Calculated properties

Q: What does rev-vdW-DF2 give for Ge2SSe (Amm2)?
A: The volume is 21.6 Å³ per atom.

Q: What does PW91 give for cesium lead chloride (CsPbCl3) (Pnma)?
A: The volume is 34.8 Å³ per atom.
Experimentally, CsPbCl3 (Pm-3m) has a volume of 35.22 Å³/atom (diffraction).

Task: estimate the SevenNet-0+D3(BJ) (machine-learned potential) result for NaLi3H4 (Pmmm) (biaxially strained by +1.5% in the (100) plane).
Answer: volume 8.8 Å³ per atom

Task: estimate the Tersoff (force field) result for GeSi3 (P2_1/m) (under an applied pressure of 1.5 GPa).
Answer: volume 20.3 Å³ per atom

Q: What does PBEsol give for TiSn3S4Se4 (C2/m) (+1.2% [001] uniaxial strain)?
A: The volume is 23.9 Å³ per atom.

Q: What does PBEsol give for barium manganite (BaMnO3) (P6_3mc) (AFM stacking of FM (10-10) layers)?
A: The volume is 13.4 Å³ per atom.
Experimentally, BaMnO3 (P63/mmc) has a volume of 13.54 Å³/atom (diffraction).

Q: What does PBEsol give for BaCaSn2O6 (P4/mmm)?
A: The volume is 13.5 Å³ per atom.

Task: estimate the RPBE+D3 result for antifluorite lithium selenide (Fm-3m).
Answer: volume 17.3 Å³ per atom
As measured, it has a volume of 18.05 Å³/atom (diffraction).

Task: estimate the SCAN result for δ-niobium nitride.
Answer: volume 10.9 Å³ per atom
When NbN (Fm-3m) is measured, the volume is 10.57 Å³/atom (diffraction).

Q: What does PBEsol give for iron selenide (FeSe) (P6_3/mmc)?
A: The volume is 14.8 Å³ per atom.
In experiments on FeSe (P63/mmc), the volume is 17.06 Å³/atom (diffraction).

Task: estimate the PBE+D3(BJ) result for Ru2ClBr5 (Amm2) (-1.5% [100] uniaxial strain).
Answer: volume 25.2 Å³ per atom

Q: What does PBE give for scandium oxide (Sc2O3) (P-42_1c)?
A: The volume is 14.6 Å³ per atom.
When Sc2O3 (Ia-3) is measured, the volume is 11.96 Å³/atom (diffraction).

Q: What does PBEsol give for BaHfNi4Al6 (P6/mmm) (biaxially strained by +1.2% in the (0001) plane)?
A: The volume is 16.2 Å³ per atom.

Task: estimate the PET-OMat-S (machine-learned potential) result for Si6CGe5 (P3m1).
Answer: volume 19.9 Å³ per atom

Q: What does MACE-MPA-0 (machine-learned potential) give for Ga2Al2PN3 (Pmm2)?
A: The volume is 13.1 Å³ per atom.

Q: What does PBE give for ZrTaSiGe (Pmm2) (at 8 GPa)?
A: The volume is 16.6 Å³ per atom.

Q: What does PBE give for cobalt metastannate (CoSnO3) (R-3) (remark: not the ground state)?
A: The volume is 11.9 Å³ per atom.

Q: What does r²SCAN give for lead metaniobate (PbNb2O6) (R3)?
A: The volume is 13.9 Å³ per atom.
As measured, PbNb2O6 (R3m) has a volume of 13.62 Å³/atom (diffraction).

Q: What does CHGNet 0.3.0 (machine-learned potential) give for TiNbVN3 (P3m1) (-1.6% biaxial strain in the (11-20) plane)?
A: The volume is 9.7 Å³ per atom.

Task: estimate the r²SCAN result for KScPb2O6 (Amm2) (under an applied pressure of 12 GPa).
Answer: volume 13.8 Å³ per atom

Task: estimate the PBEsol result for MoCoAl10 (R-3).
Answer: volume 14.8 Å³ per atom

Task: estimate the PBE result for NaBeAs (P6_3/mmc).
Answer: volume 19.1 Å³ per atom
Experiment gives it a volume of 18.85 Å³/atom (diffraction).

Q: What does rev-vdW-DF2 give for WSeTe (P-6m2)?
A: The volume is 22.9 Å³ per atom.

Q: What does WC give for IrCoCuAl (F-43m)?
A: The volume is 12.3 Å³ per atom.

Task: estimate the PET-OMat-S+D3(BJ) (machine-learned potential) result for MgHg2Zn3Se6 (P31m).
Answer: volume 25.3 Å³ per atom

Q: What does PBEsol give for titanium arsenide (TiAs) (Fm-3m)?
A: The volume is 16.8 Å³ per atom.

Task: estimate the MACE-MPA-0 (machine-learned potential) result for Ba2PbTiO6 (P4mm).
Answer: volume 15.0 Å³ per atom

Q: What does PBEsol give for GaAlP2 (P3m1) (under an applied pressure of 6 GPa)?
A: The volume is 19.1 Å³ per atom.

Q: What does PBE give for Hf2Mo2C3 (R3m)?
A: The volume is 12.8 Å³ per atom.

Task: estimate the PBEsol result for CoPt2Ni (Cmmm) (biaxially strained by +2% in the (010) plane).
Answer: volume 13.1 Å³ per atom

Q: What does r²SCAN give for Mg2TeS (P-4m2)?
A: The volume is 27.7 Å³ per atom.

Q: What does PET-MAD-S 1.6 (machine-learned potential) give for B20 NiSi (P213) (+0.8% biaxial strain in the (001) plane)?
A: The volume is 11.2 Å³ per atom.
In the lab, unstrained NiSi (Pnma) shows a volume of 12.10 Å³/atom (diffraction).